Simulation summary

Sr3AsSb (space group Pm-3m); HSE; calculated bandgap 0.79 eV
AlGa2N3 (space group I-4m2); DFT-LDA; calculated bandgap 2.58 eV [experiment: AlGa2N3 (alloy, P63mc): band gap = 4.09 eV (film, photoluminescence peak)]
Cu2O (space group Pn-3m); HSEsol; calculated bandgap 2.05 eV [experiment: band gap = 2.0 eV (0 K)]
Ba2BiTaO6 (space group C2/m); HSE06@PBE; calculated bandgap 3.66 eV [experiment: Ba2BiTaO6 (R-3): band gap = 3.2 eV (film, 40 nm, optical absorption)]